Crystal	Space group	measured	Theory	Result
V2O5	Cc	-	r2SCAN+rVV10	net magnetic moment μ 0.00 μB per atom
MoTe2	P21/m	density = 7.67 g/cm³ (β, monoclinic)	vdW-DF3-opt2	ρ 7.66 g/cm^3; formation energy ΔEcp relative to the most competing phases 13 meV per atom; DOS(EF) 0.31 per eV per atom
In2Na9KO8	Pnma	-	r2SCAN	V/N 14.7 Å3/atom
Bi2OS2	P4/nmm	optical gap = 0.99 eV (from a Tauc plot that assumes a direct transition, at an unstated temperature, by diffuse reflectance, on a powder)	HSE06+D3	calculated Eg 1.21 eV